DFT results

When S$_2$Se$_2$SnTi in P$\bar{3}$m1 is calculated with PBE0, the theoretical band gap is 1.55 eV.
When WCu7 in I4/mmm is calculated with vdW-DF-C09, the theoretical band gap is 0.00 eV.
We ran HSE06 on ScNb2O6 in P21 (+2% uniaxial strain along [100]) and found that its theoretical band gap is 0.00 eV.
We ran r²SCAN on wolframite-type GaO$_4$Ta and found that its theoretical band gap is 4.03 eV. When GaO4Ta (P2/c) is measured, the band gap is 4.61 eV (powder, diffuse reflectance).
When Sn4SSeTe2 in P4/mmm (on the lattice of Ge4SSeTe2) is calculated with vdW-DF-C09, the theoretical band gap is 0.00 eV.
When CdMgTe$_6$Zn$_4$ in P3m1 is calculated with DD-r2SCANH, the theoretical band gap is 2.09 eV.
We ran GW (G0W0@HSE06) on MgIn2SnO6 in P-3m1 and found that its theoretical band gap is 2.15 eV.
We ran HSE06 on C$_6$CoCs$_2$N$_6$Na in Fm$\bar{3}$m and found that its theoretical band gap is 6.85 eV.
We ran PBEsol on Ba$_4$SbSe$_8$Y in Cmmm and found that its theoretical band gap is 0.00 eV.
We ran PBEsol on Al$_3$Nb$_2$Ni in P6$_3$/mmc (+1.2% biaxial strain in the (10-10) plane) and found that its theoretical band gap is 0.00 eV.
When Al$_3$Ir$_2$Pt in P4/mmm (on the lattice of Co2PtAl3) is calculated with PBEsol, the theoretical band gap is 0.00 eV.
When BaNi$_3$Si in P4/nmm (on the lattice of BaAu3Si) is calculated with r2SCAN+rVV10, the theoretical band gap is 0.00 eV.
We ran HSE06+D3(BJ) on S$_2$Se$_2$Te$_2$W$_3$ in P3m1 (P3m1 order with 8% unlike pairs) and found that its theoretical band gap is 1.06 eV.
When KRhSe$_2$ in R$\bar{3}$m (+2% uniaxial strain along [0001], other dimensions held) is calculated with HSE06, the theoretical band gap is 1.82 eV.
We ran B3PW91 on 4H-SZn and found that its theoretical band gap is 3.58 eV. In experiments on it, the band gap is 3.85 eV (4H).
We ran QSGW on RbPbRhF6 in F-43m and found that its theoretical band gap is 6.33 eV.